First-principles data

tetragonal Ba2RuCdN [#123] / PBEsol / formation energy -0.3 eV per atom
CrTa4NbB6 [P2/m], on the lattice of CrTa4NbC6 / PBEsol / bulk modulus 342 GPa
monoclinic Pb5SnS5Se [#6], -1% [100] uniaxial strain / r²SCAN / energy relative to the unstrained cell 0.336 meV/atom / uniaxial stress, positive in tension -0.415 GPa
orthorhombic Cu2HgSnS4 [#39] / HSE06 / calculated band gap 0.0 eV [experiment: Cu2HgSnS4 (I-42m): optical gap 0.9 eV (at an unstated temperature)]
tetragonal Li3MgRe2Pd18 [#107] / PBEsol / density of states within about 0.4 eV of the Fermi level 0.942 states/eV per atom
orthorhombic Ti2N2S [#36], -2% [001] uniaxial strain / PBEsol+DMFT / largest lasting moment of a d shell in the paramagnet 0.000 μB / largest instantaneous moment of a d shell 1.340 μB
orthorhombic Ta3ReS6Se2 [#44] / LDA / calculated band gap 0.0 eV
trigonal GeSb4Se7 [#164], +1.5% [1-100] uniaxial strain / vdW-DF2 / calculated smallest direct gap 0.212 eV
monoclinic Cu3AgZn2Si2Te8 [#5] / HSE06 / calculated smallest direct gap 1.070 eV
orthorhombic iridium monosilicide / TM / density of states within about 0.2 eV of the Fermi level 0.409 states/eV per atom
monoclinic ScVTa2O8 [#3], (001) in-plane biaxial strain of -1.5% / PBEsol / density of states within about 0.4 eV of the Fermi level 0.300 states/eV per atom / spin polarisation near the Fermi level 99.93 % / largest spin moment on one atom 1.730 μB / energy relative to the unstrained cell 5.707 meV/atom / mean in-plane stress, positive in tension -5.219 GPa
orthorhombic Zr3CuAs [#63] / r²SCAN (remark: doubtful: it relaxed to a cell whose proportions differ from the given one's by over 8%; without LO-TO splitting) / highest zone-center phonon frequency 311 cm⁻¹
D03 Fe3Ge, +1% [111] uniaxial strain / PBEsol / volume 11 Å³ per atom [experiment: unstrained Fe3Ge (P63/mmc): volume 12.21 Å³/atom (diffraction)]
orthorhombic NbAu5 [#65], (001) in-plane biaxial strain of -1% / r²SCAN / volume 18 Å³ per atom
ScCr2Ge2 [I4/mmm], -1.5% biaxial strain in the (001) plane / PET-OMat-S (machine-learned potential) / energy relative to the unstrained cell 4.290 meV/atom / mean in-plane stress, positive in tension -2.717 GPa
monoclinic ordered Hf0.25Ti0.75Si0.5Ge0.5 [#6] / PBEsol / density of states within about 0.2 eV of the Fermi level 0.296 states/eV per atom
tetragonal CaPtSb2 [#129], lattice parameters set to CaNiSb2 values / r²SCAN / calculated band gap 0.0 eV
triclinic C8H8ClNO6 [#2], under 2 GPa pressure / HSE06+D3 / volume 9 Å³ per atom [experiment: C8H8ClNO6 (P-1) at ambient pressure: volume 10.37 Å³/atom (223 K, diffraction)]
tetragonal ordered LaP0.5As0.5 [#123] / HSE06 / formation energy -1.8 eV per atom
orthorhombic ordered AlAs0.8Sb0.2 [#44] / r²SCAN / volume 24 Å³ per atom
Ni7PdAl4 [Pm] / PBEsol / formation energy -0.5 eV per atom
rhombohedral Sb4S3 [#166] / r2SCAN+D3(BJ) / volume 26 Å³ per atom
Cd2ZnSe2Te [P3m1] / HSE06 / onset of strong absorption (10 per μm) 3.006 eV / reflectance at 589 nm 21.94 % / refractive index at 589 nm 2.747 / extinction coefficient at 589 nm 0.188 / refractive index at 193 nm 1.785 / extinction coefficient at 193 nm 2.072
tetragonal CaLaCd [#107] / HSE06 / density of states within about 0.2 eV of the Fermi level 0.734 states/eV per atom / mean Fermi velocity 4.054 10⁵ m/s